First-principles data

formula & space group & system & theory & remark & result & measured \\
\hline
spinel cadmium chromium sulfide & - & - & DFT-LDA & - & largest spin moment on one atom 2.919 μB & ordered moment 3 μB (normal cubic spinel, single crystal, for Cr, 2 K, SQUID magnetometry) \\
rock-salt zirconium nitride & Fm$\bar{3}$m & neutral Zr vacancy defect (v$_{Zr}$), 32-atom supercell, N-rich conditions & r2SCAN meta-GGA & doubtful & formation energy -1.0 eV & - \\
HfTa2Nb2C5 & Cm & - & DFT (PBEsol) & - & shortest distance between two atoms 2.213 Å & - \\
Li$_2$MgHg & P4/mmm & - & r2SCAN meta-GGA & - & density of states within about 0.4 eV of the Fermi level 0.344 states/eV per atom; shear modulus (Hill average) 19.34 GPa; Young's modulus (Hill average) 48.64 GPa; Poisson's ratio (Hill average) 0.257; longitudinal speed of sound in a polycrystal 3.332 km/s; transverse speed of sound in a polycrystal 1.905 km/s & - \\
AuInTe2 & R3m & - & r2SCAN meta-GGA & - & density of states within about 0.4 eV of the Fermi level 0.193 states/eV per atom & - \\
CuAu-ordered AlGaN$_2$ & P$\bar{4}$m2 & - & rev-vdW-DF2 & - & bulk modulus 182 GPa & - \\
Mg$_4$SnGeSi$_2$N$_8$ & P1 & Si-site Ga (Ga$_{Si}$) (site 1 of 2), on 1 of 4 sublattice sites & r2SCAN meta-GGA & - & net spin moment of the cell 1 μB; largest spin moment on one atom 0.239 μB & - \\
Ag$_3$Cd (0001) surface & P6$_3$/mmc & film thickness 4.8 Å & DFT (PBEsol) & - & surface energy 0.9 J/m² & - \\